| crystal | space group | system | functional | remark | result | experimental value |
|---|---|---|---|---|---|---|
| tetragonal CeLaTa2Se2 | P4mm | - | DFT-PBE | - | density 8.486 g/cc; average nearest-neighbour interatomic distance 2.880 Å; lattice parameter a 3.994 Å; lattice parameter c 9.798 Å; average distance between Se and its 5 nearest neighbours 2.922 Å | - |
| NbS2 | - | 2D form | PBE+D2 | - | density of states within about 0.2 eV of the Fermi energy 0.598 states/eV per atom | - |
| monoclinic InAlO3 | Cm | - | revPBE | - | mean atomic volume 12 A^3/atom | - |
| rhombohedral LaLu2AlO6 | R3 | - | DFT-r2SCAN | - | formation energy from the elements -3.6 eV per atom | - |
| triclinic Co2Ni2SiGe3 | P1 | 2 + 2 superlattice | PET-OMat-S (machine-learned potential) | - | formation energy from the elements -0.3 eV per atom | - |
| YFeCuNi3 | P-6m2 | - | DFT-PBEsol | - | density 7.901 g/cc; average nearest-neighbour interatomic distance 2.469 Å; lattice parameter a 4.907 Å; lattice parameter c 3.874 Å; average distance between Cu and its 6 nearest neighbours 2.405 Å | - |
| cubic SrCaScReO6 | F-43m | 1 + 1 superlattice | AM05 | - | density of states within about 0.4 eV of the Fermi energy 0.396 states/eV per atom | - |
| YInCl2 | - | 2D form, two layers, turned 180°, Cl over Cl | PBE+D3(BJ) | - | density of states within about 0.2 eV of the Fermi energy 0.982 states/eV per atom; interlayer binding energy of the bilayer 0.189 J/m^2 | - |
| hexagonal CoPd | P-6m2 | 1 + 1 superlattice | DFT-PBEsol | - | ρλ along the c-axis 7.887 10⁻¹⁶ Ω m² | - |
| monoclinic OsAsP | P2/m | 1 + 1 superlattice | DFT-PBEsol | doubtful | static dielectric constant κ 32 | - |
| HfSSe | - | 2D form | DFT-PBEsol | - | ionization potential (IP) 5.7 eV | - |
| monoclinic Pb2Sn2S2TeSe | Pm | 2 + 2 superlattice | DFT-PBE | - | mean atomic volume 29 A^3/atom | - |
| monoclinic CuAgPdSn | P21 | 2 + 2 superlattice | DFT-r2SCAN | doubtful: it includes the strain energy of another functional's geometry | formation energy from the elements -0.2 eV per atom | - |
| CdCl2 | - | sheet, two layers, parallel, Cl over a deeper Cl | PBE+D3(BJ) | - | lattice parameter a 3.837 Å; average nearest-neighbour interatomic distance 2.649 Å; z_max − z_min of the atomic positions 8.796 Å; center-to-center interlayer distance 5.885 Å | - |
| tetragonal HfZrGeSiS2 | P-4m2 | 2 + 2 superlattice | PET-OMat-S (machine-learned potential) | - | bulk modulus B 124 GPa | - |
| MoSSe | - | sheet | PET-OMAD-S (machine-learned potential) | doubtful: it includes the strain energy of another functional's geometry | formation energy from the elements -0.8 eV per atom | - |
| In4P2SbAs | P-4m2 | 1 + 1 superlattice | WC | doubtful: it includes the strain energy of another functional's geometry | formation energy from the elements -0.1 eV per atom | - |
| InS | - | 2D form, two layers, parallel, S over S | HSE06@PBE | - | calculated direct band gap 2.332 eV | - |
| Ta2TiWC2N2 | P3m1 | 1 + 1 superlattice | DFT-r2SCAN | - | density of states within about 0.4 eV of the Fermi energy 0.368 states/eV per atom | - |
| monoclinic GeSnO4 | P21/m | - | MS2 | doubtful: it includes the strain energy of another functional's geometry | formation energy from the elements -1.8 eV per atom | - |
| tetragonal InGaAl2P4 | P-4m2 | 2 + 2 superlattice | PET-MAD-S 1.6 (machine-learned potential) | - | mean atomic volume 22 A^3/atom | - |
| trigonal WSeS | P-3m1 | 2 + 2 superlattice | revPBE | - | calculated Eg 0.8 eV | WSeS (P3m1): optical gap = 1.9 eV (film, 1 layer, 0 K, photoluminescence) |
| trigonal WMoS2Te2 | P3m1 | - | DFT (LDA) | - | hole effective mass (harmonic mean over directions) 0.812 m₀ | - |
| orthorhombic NaTaO3 | Amm2 | - | PW91 | doubtful: it includes the strain energy of another functional's geometry | formation energy from the elements -2.7 eV per atom | NaTaO3 (orthorhombic perovskite, Pnma): formation enthalpy = -2.856 eV/atom (powder, 298 K, oxide melt solution calorimetry with thermochemical cycle) |